First-principles data

When trigonal Hg1 Pb1 Te3 Zn1 (space group #156) is calculated with PBE+D3 (remark: doubtful: it includes the strain energy of another functional's geometry), the formation energy is -0.20 eV per atom.
We ran r2SCAN on LaPt5 (space group P6/mmm) (+1.6% uniaxial strain along [1-100]) (remark: doubtful) and found that its density of states within about 0.2 eV of the Fermi level is 0.700 states/eV per atom.
When trigonal Mo1 S3 Se1 Sn1 (space group #156) is calculated with vdW-DF-cx (remark: doubtful), the density of states within about 0.2 eV of the Fermi level is 0.230 states/eV per atom.
When YLaCl6 (space group P-6) (+1% biaxial strain in the (0001) plane) is calculated with r2SCAN, the strain normal to the (0001) plane is -1.013 %.
We ran SevenNet-l3i5 (machine-learned potential) on MgZn2O3 (space group I-4m2) (-1.2% biaxial strain in the (001) plane) and found that its energy relative to the unstrained cell is 1.126 meV/atom and its mean in-plane stress, positive in tension is -1.234 GPa.
When monoclinic As2 Se3 (space group #12) is calculated with SevenNet-l3i5+D3(BJ) (machine-learned potential) (remark: without LO-TO splitting), the highest zone-center phonon frequency is 236 cm⁻¹.
When a 2D sheet of Nb1 Te4 W1 (-1.5% biaxial strain in its plane) is calculated with PBE, the mean distance to the nearest neighbour is 2.750 Å, the height between the outermost atoms is 3.882 Å, the shortest distance from Te to its first shell of neighbours is 2.731 Å and the longest distance from Te to its first shell of neighbours is 2.813 Å.
We ran r2SCAN on rhombohedral Fe1 Mn1 O3 (space group #161) (at 6 GPa) and found that its net magnetic moment is 1.20 μB per atom.
We ran RPBE on cubic Al3 As4 In1 (space group #215) (+1.5% uniaxial strain along [001]) and found that its calculated smallest direct gap is 1.140 eV.
We ran HSE06@PBE on MgZn4O5 (space group P3m1) (P3m1 order with 20% unlike pairs) and found that its calculated smallest direct gap is 2.765 eV. Measurements on Zn0.8Mg0.2O (alloy, Fm-3m) find a smallest direct gap of 4.73 eV (film, abstract says band gap).
We ran LDA on trigonal Pb3 Si5 (space group #156) and found that its density of states within about 0.2 eV of the Fermi level is 0.270 states/eV per atom.
We ran r2SCAN on a 2D sheet of Se2 Ti1 and found that its work function is 5.39 eV.
We ran SCAN on B20 NiSi (space group P213) (remark: doubtful: it includes the strain energy of another functional's geometry) and found that its formation energy is -0.41 eV per atom. In experiments on NiSi (Pnma), the formation enthalpy is -20.6 kcal/mol, or -0.447 eV/atom (298 K).
When orthorhombic O8 Si3 Sn1 (space group #65) is calculated with PBEsol, the calculated smallest direct gap is 3.325 eV.
We ran LDA on GaS (space group R-3m) and found that its energy relative to the P63/mmc structure is 5.85 meV/atom.
When Cs2MnS2 (space group Ibam) is calculated with r2SCANh, the largest spin moment on one atom is 4.423 μB.